{"formula": "CaB2HfO6", "sg": "R-3c, no. 167", "xc": "PBEsol", "volume [Å³/atom]": 11}
{"formula": "RhIrCa2N2", "sg": "Pmmm, no. 47", "xc": "HSE06", "volume [Å³/atom]": 16}
{"formula": "YMgGa", "sg": "P63mc", "case": "at 4 GPa", "xc": "PET-OMat-S (machine-learned potential)", "volume [Å³/atom]": 21, "experiment": "YMgGa (P-62m) at ambient pressure: volume = 22.47 Å³/atom (293 K, diffraction)"}
{"formula": "IST (In3SbTe2)", "sg": "Immm, no. 71", "case": "at a pressure of 1.5 GPa", "xc": "PET-OMat-S (machine-learned potential)", "volume [Å³/atom]": 29}
{"formula": "BaAs2Bi", "sg": "C2/m, no. 12", "xc": "MACE-MPA-0 (machine-learned potential)", "volume [Å³/atom]": 32}
{"formula": "Pd4Mo", "sg": "I4/m, no. 87", "case": "(001) biaxial strain, ε = +1%", "xc": "PBEsol", "volume [Å³/atom]": 15}
{"formula": "RhCdTlI6", "sg": "P312, no. 149", "xc": "WC", "volume [Å³/atom]": 37}
{"formula": "V2ZrS4Se2", "sg": "P-3m1, no. 164", "xc": "rVV10", "volume [Å³/atom]": 21}
{"formula": "Ga3AlBi3As", "sg": "Pm", "xc": "r²SCAN+SOC", "volume [Å³/atom]": 30}
{"formula": "half-Heusler MgPtSb", "sg": "F-43m", "xc": "HSE12", "volume [Å³/atom]": 21}
{"formula": "CsGeSb", "sg": "P3m1, no. 156", "xc": "WC", "volume [Å³/atom]": 35}
{"formula": "AlCdNO", "sg": "Pmc21, no. 26", "xc": "MACE-MPA-0 (machine-learned potential)", "volume [Å³/atom]": 13}
{"formula": "Lu2S2Se", "sg": "Immm, no. 71", "xc": "optB88-vdW", "volume [Å³/atom]": 26}
{"formula": "ordered In0.75Al0.25As", "sg": "Amm2, no. 38", "xc": "r2SCAN", "volume [Å³/atom]": 27}
{"formula": "Al3CuP2Se2", "sg": "P-4m2, no. 115", "case": "(001) biaxial strain, ε = +1%", "xc": "PET-OMat-S+D3(BJ) (machine-learned potential)", "volume [Å³/atom]": 21}
{"formula": "chalcopyrite zinc tin nitride", "case": "(001) biaxial strain, ε = +0.5%", "xc": "r²SCAN+D3(BJ)", "volume [Å³/atom]": 13}
{"formula": "RuZr2Ti", "sg": "I4/mmm, no. 139", "xc": "PBEsol", "volume [Å³/atom]": 18}
{"formula": "PtSe2", "sg": "R-3m", "xc": "r²SCAN+D3(BJ)", "volume [Å³/atom]": 23, "experiment": "PtSe2 (P-3m1): volume = 20.18 Å³/atom (diffraction)"}
{"formula": "AlW3Nb2", "sg": "R-3m, no. 166", "xc": "r²SCAN+SOC", "volume [Å³/atom]": 17}
{"formula": "Ge3SiO8", "sg": "C2/m", "xc": "PET-OMAD-S (machine-learned potential)", "volume [Å³/atom]": 9}
{"formula": "Y3Se2SF3", "sg": "R32", "xc": "LDA", "volume [Å³/atom]": 17}
{"formula": "AgHS", "sg": "Aem2, no. 39", "xc": "rVV10", "volume [Å³/atom]": 19}
{"formula": "In2CuSnAu2", "sg": "P-4m2, no. 115", "xc": "r²SCAN-L", "volume [Å³/atom]": 23}
{"formula": "V3B4", "sg": "Immm", "xc": "HSE06", "volume [Å³/atom]": 8, "experiment": "volume = 8.52 Å³/atom (diffraction)"}
{"formula": "InAl3P2Sb2", "sg": "Cmm2", "xc": "PET-MAD-S 1.6 (machine-learned potential)", "volume [Å³/atom]": 26}
{"formula": "MoRu3", "sg": "P63/mmc", "xc": "r2SCAN", "volume [Å³/atom]": 14}
{"formula": "B5N2SbPAs", "sg": "Cm, no. 8", "xc": "PBEsol", "volume [Å³/atom]": 10}
{"formula": "Ca2LiNaAsP", "sg": "Pm, no. 6", "xc": "HSE06", "volume [Å³/atom]": 25}
{"formula": "Cs6Te2SeS", "sg": "P3, no. 143", "xc": "r2SCAN", "volume [Å³/atom]": 48}
{"formula": "Au3Mo2Mg", "sg": "P4/mmm, no. 123", "xc": "MS-B86bl", "volume [Å³/atom]": 16}
{"formula": "Al2CuNiPt2Ti2", "sg": "P-4m2, no. 115", "xc": "MACE-MPA-0 (machine-learned potential)", "volume [Å³/atom]": 14}
{"formula": "AlScPAs", "sg": "R3m, no. 160", "case": "(11-20) biaxial strain, ε = -0.5%", "xc": "PBEsol", "volume [Å³/atom]": 24}